{"compound": "Fe2CoNi", "space_group": "Pmm2", "method": "EAM (force field)", "remark": "doubtful: it relaxed to a cell whose proportions differ from the given one's by over 8%", "frequency of the lowest Γ-point optical mode (negative values denote imaginary frequencies) [1/cm]": 73.66}
{"compound": "Cd4Se3Te", "space_group": "No. 8", "system": "under +2.25% shear between [010] and [100]", "method": "SCAN", "CBM effective mass [mₑ]": 0.08}
{"compound": "BeZnS2", "space_group": "P3m1", "system": "-1.5% biaxial strain in the (0001) plane", "method": "GLLB-SC", "theoretical minimum direct band gap [eV]": 4.833}
{"compound": "Ni3Al4", "space_group": "C2/m", "system": "+1% uniaxial strain along [001]", "method": "DFT-LDA", "V/N [Å3/atom]": 13}
{"compound": "TiPtS2Se2", "space_group": "No. 156", "system": "fixed SnPtS2Se2 cell", "method": "DFT (PBE)", "theoretical E_g [eV]": 0.0}
{"compound": "Li2Pt", "space_group": "No. 191", "method": "r2SCAN meta-GGA", "C33 [GPa]": 246.1, "C44 [GPa]": 17.07, "ν (Hill average)": 0.308, "longitudinal wave velocity of the polycrystalline aggregate [km s⁻¹]": 3.588, "transverse elastic wave velocity in the polycrystal [km s⁻¹]": 1.890, "θ_D from elastic constants [K]": 264.0}
{"compound": "GaAl4As5", "space_group": "No. 160", "system": "uniaxial strain ε = +1.2% along [0001]", "method": "DFT (PBEsol)", "theoretical E_g [eV]": 1.2}
{"compound": "SrCuOS", "space_group": "Pmmm", "method": "revPBE", "remark": "doubtful", "average DOS within approximately ±0.2 eV of the Fermi level [states/eV per atom]": 0.354}
{"compound": "In2AlP2Sb", "space_group": "No. 44", "system": "(100)-plane biaxial strain: -0.75%", "method": "DFT (PBEsol)", "theoretical minimum direct band gap [eV]": 0.421}
{"compound": "Pb2CGe", "space_group": "P3m1", "method": "DFT (PBEsol)", "remark": "without LO-TO splitting", "ω_max(Γ) [1/cm]": 437}
{"compound": "MoSSe", "space_group": "P-6m2", "system": "+1% uniaxial strain along [0001], other dimensions held", "method": "DFT-LDA", "theoretical E_g [eV]": 0.8, "lab value": "MoSSe (P3m1): band gap = 1.96 eV (film, 1 layer, 13 K, scanning tunnelling spectroscopy)"}
{"compound": "Co5Al2Cu", "space_group": "No. 156", "method": "DFT (PBEsol)", "theoretical E_g [eV]": 0.0}
{"compound": "As2GaN3", "space_group": "P3m1", "method": "DFT (PBEsol)", "average DOS within approximately ±0.4 eV of the Fermi level [states/eV per atom]": 0.139}
{"compound": "W2SSe3", "space_group": "P3m1", "method": "rVV10", "V/N [Å3/atom]": 20}
{"compound": "MgSnSi2O7", "space_group": "C2", "method": "LAK", "CBM effective mass [mₑ]": 0.45}
{"compound": "Sb2Te3", "system": "sheet, -1.5% biaxial strain in its plane", "method": "PBE+D3(BJ)", "ionization potential (IP) [eV]": 4.7}
{"compound": "GaAl5N3P3", "space_group": "No. 156", "method": "MACE-MPA-0 (machine-learned potential)", "B_0 [GPa]": 117}
{"compound": "V3Re", "space_group": "No. 123", "method": "rSCAN", "V/N [Å3/atom]": 13}
{"compound": "HfPt2SSe5", "system": "2D form, uniaxial Δa/a_0 = +2%, with a the shortest lattice vector", "method": "DFT (PBE)", "a [angstrom]": 3.803, "cell parameter along the b axis [angstrom]": 18.59, "mean nearest-neighbor separation [angstrom]": 2.525, "thickness d from the bottommost to the topmost atom [angstrom]": 3.165, "distance from hafnium to the closest atom in its first coordination shell [angstrom]": 2.534, "maximum distance from Hf to its first-shell neighbors [angstrom]": 2.753}
{"compound": "InNaO", "space_group": "No. 123", "system": "(001)-plane biaxial strain: +0.5%", "method": "DFT (PBE)", "V/N [Å3/atom]": 18}
{"compound": "rutile GeO2", "space_group": "P42/mnm", "method": "MACE-MPA-0 (machine-learned potential)", "B_0 [GPa]": 204, "lab value": "bulk modulus = 257.6 GPa (rutile structure, 298 K, adiabatic)"}
{"compound": "Ga2CS", "space_group": "No. 156", "system": "(0001)-plane biaxial strain: +2%", "method": "r2SCAN meta-GGA", "V/N [Å3/atom]": 17}
{"compound": "NaAlSi", "space_group": "No. 129", "system": "fixed NaAlGe cell", "method": "DFT (PBEsol)", "remark": "doubtful", "average DOS within approximately ±0.2 eV of the Fermi level [states/eV per atom]": 0.136}
{"compound": "CsCl-type HgMn", "space_group": "No. 221", "method": "r2SCAN meta-GGA", "E_f [eV per atom]": 0.0, "lab value": "formation enthalpy = -1 kcal/mol, or -0.0217 eV/atom"}
{"compound": "Fe5Pt3", "space_group": "Im-3m", "method": "EAM (force field)", "frequency of the lowest Γ-point optical mode (negative values denote imaginary frequencies) [1/cm]": 78.56}
{"compound": "BaSrMn2O6", "space_group": "No. 187", "method": "r2SCAN meta-GGA", "remark": "not the ground state", "maximum local spin moment [μB]": 2.834}
{"compound": "Au8S", "space_group": "No. 216", "system": "external pressure of 6 GPa", "method": "DFT-LDA", "average DOS within approximately ±0.2 eV of the Fermi level [states/eV per atom]": 0.138}
{"compound": "SnGeO4", "space_group": "No. 216", "method": "DFT (PBE)", "static ε_r": 6}
{"compound": "Pb2GeSe3", "space_group": "No. 164", "method": "DFT (PBE)", "E_f [eV per atom]": -0.4}
{"compound": "Ga6Se5S", "space_group": "No. 8", "method": "rev-vdW-DF2", "V/N [Å3/atom]": 24}
{"compound": "NbSi7C8", "space_group": "P3m1", "method": "GFN1-xTB (tight binding)", "average DOS within approximately ±0.4 eV of the Fermi level [states/eV per atom]": 0.221}
{"compound": "Ga2PAs", "space_group": "No. 156", "system": "fixed Al2PAs cell", "method": "DFT (PBEsol)", "theoretical minimum direct band gap [eV]": 0.767, "lab value": "GaP0.5As0.5 (alloy, F-43m): smallest direct gap = 2.04 eV (polycrystal, 1e+17 carriers per cm³, 300 K, electroreflectance)"}